* Cu3Ba2O4Cl2 (space group I4/mmm, tetragonal): DFT-LDA Cu spin magnetic moment ms 0.34 Bohr magnetons; vs experiment: ordered moment 0.61 μB (for Cu, the larger of two copper sites' nearly equal moments, at 5 K, by neutron diffraction, on a powder)
* brown phase CuNd2BaO5: revPBE+D3 (remark: 4f moments left out) Cu spin magnetic moment ms 0.55 Bohr magnetons
* monoclinic CuO (space group C2/c): BEEF-vdW Cu spin magnetic moment ms 0.00 Bohr magnetons; vs experiment: ordered moment 0.65 μB (for Cu)
* Y-124 (space group Cmmm, orthorhombic): RPBE Cu spin magnetic moment ms 0.00 Bohr magnetons
* dioptase (CuSiO3·H2O): optB86b-vdW Cu spin magnetic moment ms 0.60 Bohr magnetons
* BaCuB2O5 (space group C2): r2SCANh Cu spin magnetic moment ms 0.72 Bohr magnetons
* copper aluminate (space group Fd-3m, cubic): SCAN Cu spin magnetic moment ms 0.70 Bohr magnetons
* rubidium tetrachlorocuprate (space group Cmce, orthorhombic): vdW-DF-cx Cu spin magnetic moment ms 0.43 Bohr magnetons
* monoclinic copper(II) fluoride (space group P2_1/c, monoclinic): r2SCAN-L Cu spin magnetic moment ms 0.69 Bohr magnetons; vs experiment: ordered moment 0.75 μB (for Cu, at 1.9 K, by neutron diffraction, on a powder)
* CuBa2TeO6 (space group C2/m, monoclinic): revPBE (remark: it relaxed far from the starting structure) Cu spin magnetic moment ms 0.54 Bohr magnetons
* LiCuVO4 (space group Imma): RPBE (remark: it relaxed far from the starting structure) Cu spin magnetic moment ms 0.56 Bohr magnetons; vs experiment: ordered moment 0.31 μB (orthorhombically distorted inverse spinel, single crystal, for Cu, elastic neutron diffraction)
* cesium tetrachlorocuprate (space group Pnma, orthorhombic): DFT-LDA Cu spin magnetic moment ms 0.44 Bohr magnetons
* T′-neodymium cuprate (space group I4/mmm, tetragonal): revTPSS (remark: 4f moments left out) Cu spin magnetic moment ms 0.07 Bohr magnetons; vs experiment: ordered moment 0.4 μB (single crystal, for Cu, 78 K, neutron diffraction)
* CuSO4·5H2O (space group P-1, triclinic): BEEF-vdW Cu spin magnetic moment ms 0.69 Bohr magnetons
* Y-211 (Y211): PBE+D3 Cu spin magnetic moment ms 0.55 Bohr magnetons; vs experiment: ordered moment 0.55 μB (orthorhombic Pnma, for Cu, neutron diffraction)
* copper(II) metaarsenite (space group P4_2/mbc, tetragonal): rev-vdW-DF2 Cu spin magnetic moment ms 0.62 Bohr magnetons